Computed values

Compound  Symmetry  Case  Method  Remark  Theoretical band-gap energy [eV]  experiment
TaRhAl  Imma  -  DFT-HSE06  -  0.00  -
Si2CGe  Pmm2  [010] axis strained uniaxially by -1.5%  optB86b-vdW  -  0.00  -
TaPd5  Cmmm  +2.4% biaxial strain in the (010) plane  GAM  -  0.00  -
CaPdCuGa2  I-4m2  -  DFT-HSE06  -  0.00  -
Hf3Mo  Immm  -  DFT-HSE06  -  0.00  -
VNi6Cd  P4/mmm  -  HISS  -  0.00  -
Ru2CuNi  Pmm2  -  HSE12s+SOC  -  0.00  -
KHI2  I4/mcm  -  rSCAN  -  4.21  -
Hg2Zn3Se4Te  R3m  +1% biaxial strain in the (0001) plane, other dimensions held  r2SCAN+D4+SOC  -  0.00  -
Ga2Si4O11  P-1  -  evGW0@r2SCAN  -  7.08  -
magnesium aluminum oxide spinel  Fd-3m  -2.4% (111) biaxial strain  MS-B86bl  -  5.92  -
B1 magnesium selenide  -  +5.4% [110]/[001] shear strain  DFT-HSE06  -  2.35  unstrained MgSe (zincblende, F-43m): band gap = 4.0 eV
InAl2P3  Cc  -  DFT (LDA)  -  1.53  -
SnSi2  I-4m2  +1% (001) biaxial strain  DFT (LDA)  -  0.16  -
CeSH  P63/mmc  in the CeSeH lattice  PBEsol+SOC  -  0.00  -
TiPt3S6Se2  P3m1  -  HSE06+D3(BJ)  doubtful: the gap is so narrow that the bands may be crossed or inverted  0.07  -
Ge2C  Imm2  -  AM05  -  0.00  -
Nb2ZnCl6  C2/m  -  rVV10  -  0.00  -
strontium carbonate  R3m  -  DFT-PBEsol  -  4.37  -
FrCuS  Cmcm  -  r2SCAN+rVV10  -  1.68  -
W2SnS3Se3  Cm  +0.8% biaxial strain in the (001) plane  r2SCAN50  -  2.52  -
Be2Si2Bi3Sb  C2  -  HISS+SOC  -  0.49  -
MgZn2As2  P-3m1  -  evGW0@r2SCAN  -  0.71  -
CdHg5S4Te2  P3m1  [11-20] axis strained uniaxially by +3%  HISS  -  0.00  -
CdZn3S4  P-4m2  -  HSE12+SOC  -  3.16  Cd0.25Zn0.75S (alloy, P63mc): band gap = 3.2 eV (film, optical absorption)
Li2TlGaTe4  I-4  [001] axis strained uniaxially by -1%  r2SCAN0  -  2.39  -
Pb3Sn3Se2Te4  C2/m  -  MS-B86bl  -  0.17  -
MgLaAuGe2  I-4m2  -  HSE03  -  0.00  -
Li2H4O2BrI  Pmm2  -1% uniaxial strain along [001]  DD-RSH-CAM  -  6.54  -
Li3Cl2At  Imm2  +2.4% (001) biaxial strain  HISS  -  4.70  -
Mg6Hf2ZrIn3  C2/m  external pressure of 6 GPa  DFT-HSE06  -  0.00  -
BaSrCa2Ni4Si4  I4mm  -  rSCAN  -  0.00  -